Simulation summary

crystal, symmetry, theory, cell volume per atom [Å³/atom], expt.
barite-type strontium fluoroberyllate, -, DFT-r2SCAN, 12.1, -
cubic BaFeO3, -, r2SCAN+U, 12.4, "BaFeO3 (R3m): volume 13.08 Å³/atom (293 K, diffraction)"
CsNb3Bi2Sb3, P63/mmc, r2SCAN+rVV10, 29.9, -
LaTe2, I4/mmm, DFT-PBE, 37.3, LaTe2 (P4/nmm): volume 31.74 Å³/atom (diffraction)